rVV10 predicts that a two-dimensional structure of CdSn2I6 in #12 (1 layer) has a CBM depth below vacuum of 4.11 eV.
GGA-PBEsol gives a neutral scandium vacancy defect (Vac_Sc) in ScZn2SbO6 in #146 (40-atom cell) a total magnetic moment per cell of 3 μ_B and a highest spin moment of any atom of 0.252 μ_B.
HSE predicts that CoAu5InSn in #6 has a DOS within ~0.4 eV of EF of 0.260 states/eV per atom, a spin polarization P close to the Fermi level of -4.65 % and a highest spin moment of any atom of 1.996 μ_B.
GGA-PBEsol predicts that HfTiSi in #129 has a volume per atom of 16.7 Å³/atom.
GGA-PBEsol predicts that a silver substitutional on rhodium (Ag_Rh) in RuRhGa2 in #123 (1 in 8) has a DOS within ~0.4 eV of EF of 0.352 states/eV per atom.
r²SCAN predicts that Ta11Ru in #12 has a lattice constant a of 8.050 Å, a cell length b of 13.83 Å and a unit cell dimension c of 4.632 Å.
BEEF-vdW predicts that a two-dimensional structure of Mo2VSe6 in #8 (2 layers) has a magnetic moment of 0.09 μB per atom.
rVV10 predicts that Mn2SCl2 in #12 has a highest spin moment of any atom of 4.309 μ_B.
r2SCAN+D3(BJ) predicts that In substituting for Zr in ZrSnPtS6 in P3m1 (1 in 4) has a lattice constant a of 3.633 Å, a unit cell dimension c of 16.51 Å, a mean dopant–neighbour distance over the 6 closest atoms of 2.605 Å and a volume change per atom of -1.847 %.
HISS+SOC gives a titanium substitutional on scandium (Ti_Sc) (12-fold site) in Sc5Pd4Si6 in #12 (1 in 10) a DOS within ~0.4 eV of EF of 0.210 states/eV per atom.
HSE03 gives a two-dimensional structure of NiTa2F12 in #2 (2 layers) a highest spin moment of any atom of 1.809 μ_B.
rMS-RPBEl predicts that a neutral nickel vacancy defect (Vac_Ni) (site 1 of 4) in Sc3Ni7P4 in #12 (28-atom cell) has a DOS within ~0.4 eV of EF of 0.585 states/eV per atom.
r²SCAN gives Ru6Al5P in Immm a DOS within ~0.4 eV of EF of 0.549 states/eV per atom.
In the lab, CeNi2Ge2 (I4/mmm) shows a = 4.15, c = 9.854 Å (ThCr2Si2 type). GGA-PBEsol gives CeNi2Ge2 in I4/mmm a lattice constant a of 4.082 Å and a unit cell dimension c of 9.624 Å.
HSE predicts that the (100) facet of SrZnOTe in #36 (8.5 Å film) has a calculated direct gap Eg,dir of 3.138 eV.
r²SCAN gives Cu2Ru10Ir15Co9 in P31m (close pair) a lattice constant a of 4.657 Å, a unit cell dimension c of 25.34 Å and a closest separation of the Cu atom pair of 2.688 Å.
r2SCAN+SOC predicts that HfCu8In3 in P3m1 has a DOS within ~0.4 eV of EF of 0.313 states/eV per atom.
DFT-LDA predicts that PbSn2S2Se in #36 (remark: doubtful: it includes the strain energy of another functional's geometry) has a formation energy of -0.47 eV atom⁻¹.
GGA-PBEsol gives a (100) thin film of BaCdBiF (about 9 Å thick (on the ordered crystal's own axes)) a CBM depth below vacuum of 2.47 eV.
HSE predicts that MgCoNi2N in #123 has a magnetic moment of 0.40 μB per atom.
SOGGA predicts that a neutral zinc vacancy defect (Vac_Zn) (site 2 of 3) in MgCdZn6S8 in #111 (32-atom cell) (remark: doubtful: the moment doesn't fit the electron count, so bands are partly filled on this k-mesh) has a total magnetic moment per cell of 0.840 μ_B and a highest spin moment of any atom of 0.140 μ_B.
In experiments on AgInS2 (I-42d), the density is 5 g/cm³ (chalcopyrite, low-temperature form) and a = 5.828, c = 11.19 Å (chalcopyrite, 298 K, low-temperature form). r²SCAN predicts that chalcopyrite silver indium sulfide has a theoretical density of 4.842 g/cm^3, an avg. NN distance rNN of 2.500 Å, a lattice constant a of 5.892 Å, a unit cell dimension c of 11.33 Å and an average distance d_avg from S to the 4 nearest atoms of 2.520 Å.
rVV10 gives a neutral sulfur vacancy defect (Vac_S) (site 3 of 3) in WMoS3Se in #44 (24-atom cell, from the pure elements) a ΔEf of 3.19 eV.
HSE predicts that Ca2AlSi in #38 (remark: doubtful: it includes the strain energy of another functional's geometry) has a formation energy of -0.43 eV atom⁻¹.
r²SCAN predicts that a neutral calcium vacancy defect (Vac_Ca) in Ca2Pt7CuP3 in #119 (26-atom cell) has a DOS within ~0.4 eV of EF of 0.454 states/eV per atom.
r2SCAN+SOC gives a neutral ruthenium vacancy defect (Vac_Ru) (site 3 of 4) in TaRu2RhAl2 in #99 (48-atom cell) a DOS within ~0.4 eV of EF of 0.507 states/eV per atom.
HSE gives a silver substitutional on zinc (Ag_Zn) in BaYZn2Ge2 in #194 (1 in 12) a DOS within ~0.4 eV of EF of 0.436 states/eV per atom.
r2SCAN+D3(BJ) gives a sheet of Hf3Ti2S5Se5 in Cm (1 layer) a cleavage energy Ecl of 0.34 J m-2.
HSE gives Sn substituting for Sb in In3GaAs2Sb2 in Pmm2 (1 in 8) (remark: doubtful: it includes the strain energy of another functional's geometry) a substitution energy of 1.18 eV.
GGA-PBEsol predicts that an iron substitutional on copper (Fe_Cu) in CuAu-ordered copper indium sulfide (1 in 8) has a substitution energy of 0.91 eV.
GGA-PBEsol predicts that a (111) thin film of TiRh3 (about 13 Å thick, with Zn for the outermost Rh) has an avg. NN distance rNN of 2.540 Å, a vertical height h between the lowest and highest atoms of 11.12 Å and a first-neighbor distance from a substitutional site to the film's host atoms of 2.676 Å.
Experiment gives Mo2S3Se (alloy, P63/mmc) an optical gap of 1.79 eV (1 layer, photoluminescence). rVV10 predicts that a two-dimensional structure of Mo2S3Se in #26 (4 layers) (remark: doubtful: the gap is so narrow that the bands may be crossed or inverted) has a calculated band gap Eg of 0.13 eV.